sudovikovite (PtSe₂) was studied in LDA, where its density of states within about 0.4 eV of the Fermi level equals 0.264 states/eV per atom. Within MVS, the v_Ca[0] defect in Ca2 Pt4 Si3 Sn1 [P4̄m2] (cell size N_atoms = 30) is found to have a density of states within about 0.4 eV of the Fermi level of 0.430 states/eV per atom. Within r2SCAN, the Sb_Te defect (next to 3 Re) in Re3 S4 Ta1 Te4 [R3m] (1/16 substitution) is found to have a density of states within about 0.4 eV of the Fermi level of 0.410 states/eV per atom. Within r2SCAN, the Au_Cu defect (site 1 of 2) in Co11 Cu3 [P6̄m2] (x_Au = 16.7%) is found to have a density of states within about 0.4 eV of the Fermi level of 0.752 states/eV per atom, a spin polarisation near the Fermi level of -64.34 %, a net spin moment of the cell of 39.04 μB and a largest spin moment on one atom of 1.933 μB. The O_N defect (site 2 of 5) in C2 Hf3 N5 Ti4 [R3m] (x_O = 20%) was studied in HSE06 (remark: doubtful: the average over energy may be far from the value at the Fermi level itself, and can even change the other way), where its density of states within about 0.4 eV of the Fermi level equals 0.274 states/eV per atom. The Mo_Nb defect (site 2 of 2) in C1 N4 Nb3 Ta2 [P6̄m2] (1/12 substitution) was studied in PBEsol, where its density of states within about 0.4 eV of the Fermi level equals 0.261 states/eV per atom. Within HSE06, the v_P[0] defect in Cu1 P1 Sr1 [P6̄m2] (cell size N_atoms = 24) is found to have a density of states within about 0.4 eV of the Fermi level of 0.273 states/eV per atom. Within r2SCAN-L, Ag2 Al7 Ca2 La1 [R3̄m] is found to have a density of states within about 0.4 eV of the Fermi level of 0.406 states/eV per atom. A neutral Cu vacancy in BaSr2Cu [R3m] (28-atom cell) was studied in r2SCAN, where its density of states within about 0.4 eV of the Fermi level equals 1.040 states/eV per atom. The Bᵢ[0] defect in C2 Cu1 Zr4 [Cmcm] (cell size N_atoms = 28) was studied in r2SCAN+SOC, where its density of states within about 0.4 eV of the Fermi level equals 0.551 states/eV per atom. Within r2SCAN+D3(BJ)-ATM, Pd2In3 [P-3m1] is found to have a density of states within about 0.4 eV of the Fermi level of 0.253 states/eV per atom. Within PBEsol, the Ga_Au[0] defect (5-fold site) in Ag1 Au3 Ba2 Ga4 [P4̄m2] (cell size N_atoms = 30) is found to have a density of states within about 0.4 eV of the Fermi level of 0.519 states/eV per atom. Within LDA, the Ag_W defect in orthorhombic WP₂ (x_Ag = 25%) (remark: doubtful: the average over energy may be far from the value at the Fermi level itself, and can even change the other way) is found to have a density of states within about 0.4 eV of the Fermi level of 0.281 states/eV per atom. Within WC, Li substituting for Al in B2 RuAl [Pm-3m] (1 in 16) is found to have a density of states within about 0.4 eV of the Fermi level of 0.830 states/eV per atom. The Sn_P defect in Au1 Ba1 P1 [P6₃/mmc] (x_Sn = 5.56%) was studied in HSE06, where its density of states within about 0.4 eV of the Fermi level equals 0.093 states/eV per atom. Within optB88-vdW, In1 Ta3 [P4/mmm] is found to have a density of states within about 0.4 eV of the Fermi level of 0.590 states/eV per atom. The Pb_In defect (12-fold site) in In6 Rh5 [Immm] (x_Pb = 16.7%) was studied in MS-PBEl, where its density of states within about 0.4 eV of the Fermi level equals 0.468 states/eV per atom. Within r2SCAN+rVV10, the Ni_Zn[0] defect in Mg1 Ni4 Zn1 [F4̄3m] (cell size N_atoms = 24) is found to have a density of states within about 0.4 eV of the Fermi level of 0.972 states/eV per atom. Al1 Ni1 Sc2 [Pmm2] was studied in r2SCAN, where its density of states within about 0.4 eV of the Fermi level equals 0.561 states/eV per atom. Within HSE06, Sr2Ca2MgIn3 [R3m] is found to have a density of states within about 0.4 eV of the Fermi level of 0.444 states/eV per atom, a shear modulus (Hill average) of 19.51 GPa, a Young's modulus (Hill average) of 48.03 GPa, a Poisson's ratio (Hill average) of 0.231, a longitudinal speed of sound in a polycrystal of 3.693 km/s and a transverse speed of sound in a polycrystal of 2.184 km/s. Within rev-vdW-DF2, the Hf_Sc defect (next to 12 Al, 3 La and 1 Sc) in Al8 La1 Sc3 [Cm] (1/9 substitution) is found to have a density of states within about 0.4 eV of the Fermi level of 0.576 states/eV per atom. Within r2SCAN, C2 Nb1 [P6₃/mmc] is found to have a density of states within about 0.4 eV of the Fermi level of 0.351 states/eV per atom. Within SG4, Sc4Hf3ZrN8 [R-3m] is found to have a density of states within about 0.4 eV of the Fermi level of 0.228 states/eV per atom. Within PBEsol, the N_C defect (next to 6 V) in C1 Si1 Ta1 V1 [P3̄m1] (1/8 substitution) is found to have a density of states within about 0.4 eV of the Fermi level of 0.479 states/eV per atom. The Au_Si defect in Si1 Ta2 [I4/mcm] (1/8 substitution) was studied in PBEsol, where its density of states within about 0.4 eV of the Fermi level equals 0.597 states/eV per atom. Within r2SCAN, the Zn_Ga defect in Ga1 P1 Pd5 [P4/mmm] (1/4 substitution) is found to have a density of states within about 0.4 eV of the Fermi level of 0.202 states/eV per atom. Au5 Ni3 Pt1 Sc9 [Cm] (dopants far apart) was studied in HSEsol, where its density of states within about 0.4 eV of the Fermi level equals 0.527 states/eV per atom. Within optB88-vdW, the v_Ba[0] defect in Ba1 Pd1 Sb2 [P2₁/m] (cell size N_atoms = 32) is found to have a density of states within about 0.4 eV of the Fermi level of 0.442 states/eV per atom. The v_Co[0] defect in Co4 Ir1 Ta1 [F4̄3m] (cell size N_atoms = 24) was studied in PBEsol, where its density of states within about 0.4 eV of the Fermi level equals 1.277 states/eV per atom, its spin polarisation near the Fermi level equals -47.53 %, its net spin moment of the cell equals 20.47 μB and its largest spin moment on one atom equals 1.417 μB. Within MS0, the v_W[0] defect in Al2 Mo5 W1 [P4̄m2] (cell size N_atoms = 32) is found to have a density of states within about 0.4 eV of the Fermi level of 0.528 states/eV per atom. The Hg_Zn defect in Ga1 Ni1 O4 Zn1 [Imma] (1/4 substitution) was studied in EV93, where its density of states within about 0.4 eV of the Fermi level equals 0.223 states/eV per atom, its spin polarisation near the Fermi level equals 93.89 %, its net spin moment of the cell equals 3.998 μB and its largest spin moment on one atom equals 1.048 μB. Within PBEsol, Fe3 Sn1 [P6₃/mmc] is found to have a density of states within about 0.4 eV of the Fermi level of 0.769 states/eV per atom, a spin polarisation near the Fermi level of -25.60 % and a largest spin moment on one atom of 2.211 μB. Experiment gives Fe3 Sn1 (P63/mmc) an ordered moment of 2.27 μB (single crystal, for Fe, 2 K, SQUID saturation magnetisation per Fe).